Calculations on a neutral Ag monovacancy (V_Ag) in Pd₃Ag (space group Cmmm) (supercell of 32 atoms) with r²SCAN yield a mean density of states in a window of roughly ±0.4 eV centred on E_F of 1.069 states/eV per atom.
With DFT-LDA, we obtain for O-site Cl (Cl_O) (site 1 of 6) in TaNbO₅ (space group C2) (1 out of 20) (remark: doubtful: it includes the strain energy of another functional's geometry) a substitution energy of 4.16 eV.
With SCAN+rVV10, we obtain for Ti-site W (W_Ti) (site 2 of 2) in Ta₅Ti₃C₈ (space group C222) (1 out of 6) (remark: doubtful: it includes the strain energy of another functional's geometry) a substitution energy of 2.87 eV.
With GGA-PBEsol, we obtain for Ba₂SrZn (110) (space group P4mm) (8.5-Å-thick slab) a workfunction of 2.49 eV.
With SOGGA, we obtain for Cd₂Hg₃S₃Se₂ (space group Imm2) a theoretical bandgap of 0.00 eV.
In the lab, undoped Ag2In2SiSe6 (Cc) shows a band gap of 1.76 eV (100 K, optical absorption edge). With DD-PBE0, we obtain for In-site Pb (Pb_In) (site 1 of 2) in Ag₂In₂SiSe₆ (space group Cc) (1 out of 8) a theoretical largest eigenvalue gap in the neighborhood of the Fermi level of 0.736 eV and a theoretical occupied-unoccupied gap of 0.000 eV.
Calculations on Cu-site Pt (Pt_Cu) in Ca₂CuO₃ (space group Immm) (x_Pt = 11.1%) with r²SCAN yield a lattice parameter along the a axis of 3.253 Å, a b of 3.804 Å, a c of 12.11 Å, an average bond length at the dopant site (4 nearest neighbors) of 2.006 Å and an atomic volume change ΔΩ/Ω_0 of 0.799 %.
With PET-MAD-S 1.6 (machine-learned potential), we obtain for a neutral Ag monovacancy (V_Ag) in Ba₂MgAg₂ (space group P4/mbm) (30-site supercell, all Δμ = 0 relative to the elemental phases) an E_form of 0.35 eV.